First-principles data

Crystal, Symmetry, System, Functional, Remark, Result, measured
monoclinic Nb5W, #12, -, PET-MAD-S 1.6 (machine-learned potential), -, bulk modulus 121 GPa, -
CdSb-type AsZn, -, pressurized to 8 GPa, DFT-r2SCAN, -, lattice constant a 5.498 Å; lattice constant b 7.059 Å; lattice constant c 7.321 Å; density 6.560 g/cm³; mean distance to the nearest neighbour 2.395 Å; shortest distance from As to its first shell of neighbours 2.393 Å, "AsZn (Pbca): a = 5.679, b = 7.277, c = 7.559 Å (powder, X-ray diffraction, on the paper's own axes)"
tetragonal Cu2Mg3Sn, #123, -, PET-OMAD-S (machine-learned potential), -, volume 18 Å³ per atom, -
rhombohedral CGeSn8, #160, -, DFT (LDA), -, calculated band gap 0.0 eV, -
cubic CaInLaZn, #216, -, DFT-r2SCAN, -, electron-phonon coupling constant λ 0.287; electrons' mean free path at 300 K 8.983 nm, -
scheelite-type O4VY, -, -, DFT-HSE06, without LO-TO splitting, highest zone-center phonon 876 cm⁻¹, highest zone-centre phonon 829 cm⁻¹ (Raman)
monoclinic Br2HgO2Sr2, #12, -, r2SCAN+D3(BJ), -, calculated band gap 3.9 eV, -
A15 Fe, #223, "(001) biaxial strain, ε∥ = +2.4%, ε⊥ = 0", DFT-PBEsol, -, "density of states within about 0.2 eV of the Fermi level 1.260 states/eV per atom; spin polarisation near the Fermi level 27.65 %; largest spin moment on one atom 2.226 μB; energy relative to the unstrained cell 19.65 meV/atom; mean in-plane stress, positive in tension 11.01 GPa", "unstrained Fe (γ (fcc), Fm-3m): ordered moment 0.7 μB (for Fe, approximate, metastable γ-Fe at low temperature)"
tetragonal ordered Mg0.2Hg0.8Se, #119, -, HISS, -, volume 28 Å³ per atom, -
orthorhombic AlLa2Si, #38, -, DFT-r2SCAN, -, lattice constant a 4.137 Å; lattice constant b 4.607 Å; lattice constant c 11.60 Å; density 4.998 g/cm³; mean distance to the nearest neighbour 2.896 Å, -
orthorhombic Co2Si2Ta, #69, -, DFT-PBEsol, -, volume 12 Å³ per atom, -
Cu2CoSnS4, I-42m, -, r2SCAN+rVV10, not the ground state, magnetic moment 0.4 μB per atom, -